Compound, Symmetry, Theory, Remark, Estimated energy of Ce³⁺'s 5d-4f emission [eV]
Gd2O2(CO3), Cmcm, "an estimate of Ce³⁺'s light (r2SCAN+U ΔSCF and a learned potential's force constants, scaled to measurement)", -, 2.82
δ′-SrSiO3, #14, "an estimate of Ce³⁺'s light (r2SCAN+U ΔSCF and a learned potential's force constants, scaled to measurement)", -, 3.54
LiSr2O2Cl, R-3m, "an estimate of Ce³⁺'s light (r2SCAN+U ΔSCF and a learned potential's force constants, scaled to measurement)", -, 1.42
BaO3, #41, "an estimate of Ce³⁺'s light (PBEsol ΔSCF and a learned potential's force constants, scaled to measurement)", -, 2.06
ordered Sr0.8Ca0.2O, #166, "an estimate of Ce³⁺'s light (r2SCAN+U ΔSCF and a learned potential's force constants, scaled to measurement)", -, 1.91
Rb2SrBr4, #55, "an estimate of Ce³⁺'s light (r2SCAN+U ΔSCF and a learned potential's force constants, scaled to measurement)", -, 3.37
Sr2MgGe2O7, P-421m, "an estimate of Ce³⁺'s light (PBEsol ΔSCF and a learned potential's force constants, scaled to measurement)", -, 3.27
BaCa2Si3O9, P-1, "an estimate of Ce³⁺'s light (r2SCAN+U ΔSCF and a learned potential's force constants, scaled to measurement)", -, 3.53
YSeBr, Pmmn, "an estimate of Ce³⁺'s light (PBEsol ΔSCF and a learned potential's force constants, scaled to measurement)", -, 2.83
CaAl2O4, #91, "an estimate of Ce³⁺'s light (PBEsol ΔSCF and a learned potential's force constants, scaled to measurement)", -, 2.33
SrAlSiN3, #9, "an estimate of Ce³⁺'s light (r2SCAN+U ΔSCF and a learned potential's force constants, scaled to measurement)", -, 2.33
grossular (Ca3Al2Si3O12), -, "an estimate of Ce³⁺'s light (PBEsol ΔSCF and a learned potential's force constants, scaled to measurement)", -, 2.45
Gd2ZrO5, C2/c, "an estimate of Ce³⁺'s light (r2SCAN+U ΔSCF and a learned potential's force constants, scaled to measurement)", in a strongly distorted host, 2.42
Ca2PN3, #64, "an estimate of Ce³⁺'s light (PBEsol ΔSCF and a learned potential's force constants, scaled to measurement)", -, 1.94
Y2Si3O3N4, #113, "an estimate of Ce³⁺'s light (r2SCAN+U ΔSCF and a learned potential's force constants, scaled to measurement)", -, 2.60
Sr3Sc4O9, R3, "an estimate of Ce³⁺'s light (r2SCAN+U ΔSCF and a learned potential's force constants, scaled to measurement)", -, 1.83